AlCdCuHgSe$_{4}$ in I$\bar{4}$ by MACE-MPA-0 (machine-learned potential) → elastic constant C44 26.09 GPa, highest zone-centre vibration of the computed cell 320.5 cm⁻¹, energy of mixing from CuHg2AlSe4 and CuCd2AlSe4 in the I-4 structure 0.020 meV/atom, Poisson's ratio (Hill average) 0.340, longitudinal speed of sound in a polycrystal 3.546 km/s, transverse speed of sound in a polycrystal 1.748 km/s
Ag$_{5}$F$_{8}$La in I$\bar{4}$m2 by PET-MAD-S 1.6 (machine-learned potential) → elastic constant C44 3.42 GPa, Poisson's ratio (Hill average) 0.447
CuMg$_{2}$Ni in Fm$\bar{3}$m by DFT (LDA) → elastic constant C44 74.43 GPa, Poisson's ratio (Hill average) 0.293
Ag$_{2}$CaS$_{2}$ in P$\bar{3}$m1 by SevenNet-0 (machine-learned potential) → elastic constant C44 23.55 GPa, Poisson's ratio (Hill average) 0.351, longitudinal speed of sound in a polycrystal 4.053 km/s, transverse speed of sound in a polycrystal 1.944 km/s, elastic Debye temperature 235.1 K
Ge$_{2}$MgSrZn$_{2}$ in P$\bar{3}$m1 by PET-OMat-S (machine-learned potential) → elastic constant C44 15.95 GPa, Poisson's ratio (Hill average) 0.363, longitudinal speed of sound in a polycrystal 3.423 km/s, transverse speed of sound in a polycrystal 1.585 km/s, elastic Debye temperature 192.0 K
AuCaSb in P6$_{3}$mc by PET-MAD-S 1.6 (machine-learned potential) → elastic constant C44 28.17 GPa, Poisson's ratio (Hill average) 0.261, longitudinal speed of sound in a polycrystal 3.297 km/s, transverse speed of sound in a polycrystal 1.876 km/s, elastic Debye temperature 211.6 K
Hf2ZrS3Se3 in P31m by MACE-MPA-0+D3(BJ) (machine-learned potential) → elastic constant C44 9.17 GPa, Poisson's ratio (Hill average) 0.222
NbPt$_{2}$Ru in P4/mmm by MACE-MPA-0 (machine-learned potential) → elastic constant C44 175.5 GPa, Poisson's ratio (Hill average) 0.295
CdLaMg$_{5}$Y in P4/mmm by SevenNet-0 (machine-learned potential) → elastic constant C44 18.10 GPa, highest zone-centre vibration of the computed cell 217.1 cm⁻¹, energy of mixing from LaYCd6 and LaYMg6 in the P4/mmm structure -10.50 meV/atom, Poisson's ratio (Hill average) 0.361, longitudinal speed of sound in a polycrystal 3.896 km/s, transverse speed of sound in a polycrystal 1.814 km/s
VTlF2 in R-3m by DFT-PBEsol → elastic constant C44 -0.07 GPa, largest spin moment on one atom 2.355 μB
Ga$_{2}$Ir$_{2}$Ta$_{2}$Zr in R$\bar{3}$m by PET-OMat-S (machine-learned potential) → elastic constant C44 64.93 GPa, Poisson's ratio (Hill average) 0.305, longitudinal speed of sound in a polycrystal 4.228 km/s, transverse speed of sound in a polycrystal 2.238 km/s, elastic Debye temperature 281.6 K
IrPdPtAgO6 in R3 by DFT-HSE06 → elastic constant C44 61.25 GPa, highest zone-centre vibration of the computed cell 620.7 cm⁻¹, energy of mixing from IrPt2AgO6 and IrPd2AgO6 in the R3 structure 20.08 meV/atom, Poisson's ratio (Hill average) 0.368, longitudinal speed of sound in a polycrystal 5.085 km/s, transverse speed of sound in a polycrystal 2.326 km/s
Al$_{2}$BaGa$_{2}$O$_{7}$ in P6$_{3}$/m by MACE-MPA-0 (machine-learned potential) → elastic constant C44 67.24 GPa, highest zone-centre vibration of the computed cell 859.4 cm⁻¹, energy of mixing from BaGa4O7 and BaAl4O7 in the P63/m structure 20.25 meV/atom, Poisson's ratio (Hill average) 0.293, longitudinal speed of sound in a polycrystal 6.891 km/s, transverse speed of sound in a polycrystal 3.731 km/s
chalcopyrite AgInTe$_{2}$ by PET-MAD-S 1.6+D3(BJ) (machine-learned potential) → elastic constant C44 15.16 GPa, Poisson's ratio (Hill average) 0.389, longitudinal speed of sound in a polycrystal 3.081 km/s, transverse speed of sound in a polycrystal 1.311 km/s, elastic Debye temperature 137.0 K [measured: longitudinal speed of sound 3.159 km/s (diamond-like, ceramic, ultrasonic resonance interference), transverse speed of sound 1.504 km/s (polycrystal, 295 K, ultrasonic pulse-echo), Debye temperature 156 K (chalcopyrite, calorimetric, 0 K value, low-temperature specific heat)]
GdLa$_{2}$O$_{3}$ in P$\bar{3}$m1 by SevenNet-l3i5 (machine-learned potential) → elastic constant C44 59.22 GPa, Poisson's ratio (Hill average) 0.325, longitudinal speed of sound in a polycrystal 5.165 km/s, transverse speed of sound in a polycrystal 2.628 km/s, elastic Debye temperature 344.4 K
Mo$_{8}$Ta in I4/mmm by EAM (force field) → elastic constant C44 110.6 GPa, Poisson's ratio (Hill average) 0.302, longitudinal speed of sound in a polycrystal 6.091 km/s, transverse speed of sound in a polycrystal 3.243 km/s, elastic Debye temperature 429.6 K